{"formula": "rhombohedral In4PAs3", "sg": "R3m", "case": "biaxially strained by +1.5% in the (0001) plane", "xc": "GFN1-xTB (tight binding)", "volume [Å³/atom]": 28.1}
{"formula": "VSbO2Se2", "sg": "Cmmm", "xc": "PBE", "largest spin moment on one atom [μB]": 0.536}
{"formula": "Nb3VO8", "sg": "P2/m", "xc": "PBE", "shortest distance from V to its first shell of neighbours [Å]": 2.016, "longest distance from V to its first shell of neighbours [Å]": 2.020}
{"formula": "tetragonal LaCu2Sn2", "sg": "P4/nmm", "case": "uniaxially strained by +4.5% along [001]", "xc": "r²SCAN", "volume [Å³/atom]": 21.8, "experiment": "unstrained LaCu2Sn2 (P4/nmm): volume = 20.94 Å³/atom (diffraction)"}
{"formula": "monoclinic La2NiSnO6", "sg": "P21/c", "case": "biaxially strained by +1.5% in the (001) plane", "xc": "r2SCANh", "calculated band gap [eV]": 3.95}
{"formula": "CuAu-ordered Ga2PAs", "xc": "GW (G0W0 from PBE)", "calculated smallest direct gap [eV]": 2.036, "experiment": "GaP0.5As0.5 (alloy, F-43m): smallest direct gap = 2.04 eV (polycrystal, 1e+17 carriers per cm³, 300 K, electroreflectance)"}
{"formula": "orthorhombic Mg2CdZn2Se5", "sg": "Imm2", "xc": "r²SCAN", "static dielectric constant": 8.4}
{"formula": "rhombohedral ScInN2", "sg": "R-3m", "xc": "LDA", "volume [Å³/atom]": 11.6}
{"formula": "rhombohedral indium oxide", "xc": "LDA", "calculated band gap [eV]": 1.10, "experiment": "optical gap = 3.7 eV (corundum (α))"}
{"formula": "monoclinic InCu7O4", "sg": "P2/m", "case": "uniaxially strained by -1% along [001]", "xc": "PBEsol", "volume [Å³/atom]": 13.8}
{"formula": "FePt", "sg": "Pm-3m", "xc": "MACE-MPA-0 (machine-learned potential)", "remark": "not the ground state", "formation energy [eV/atom]": -0.07, "experiment": "FePt (P4/mmm): formation enthalpy = -46 kJ/mol (high-temperature direct synthesis calorimetry)"}
{"formula": "akimotoite (magnesium metasilicate)", "sg": "R-3", "case": "biaxially strained by +3% in the (0001) plane", "xc": "PW91", "lowest optical phonon at the zone centre (negative if imaginary) [cm⁻¹]": 271.6}
{"formula": "tetragonal Tl2Te5", "sg": "I4/m", "xc": "PET-OMat-S (machine-learned potential)", "remark": "without LO-TO splitting", "highest zone-center phonon frequency [cm-1]": 143}
{"formula": "4H-germanium carbide", "case": "starting from the P63mc structure", "xc": "AM05", "remark": "doubtful: it includes the strain energy of another functional's geometry", "formation energy [eV/atom]": 0.39}
{"formula": "trigonal In3GaAl2Sb6", "sg": "P3m1", "case": "biaxially strained by -0.5% in the (11-20) plane", "xc": "PBEsol", "calculated band gap [eV]": 0.00}
{"formula": "tetragonal Ta2Si (ditantalum silicide)", "sg": "I4/mcm", "xc": "LDA", "lattice constant a [Å]": 6.093, "lattice constant c [Å]": 5.009, "density [g/cm³]": 13.93, "mean distance to the nearest neighbour [Å]": 2.570, "shortest distance from Si to its first shell of neighbours [Å]": 2.504, "longest distance from Si to its first shell of neighbours [Å]": 2.602, "experiment": "a = 6.157, c = 5.039 Å (Al2Cu type, tetragonal), density = 13.54 g/cm³ (tetragonal, X-ray density)"}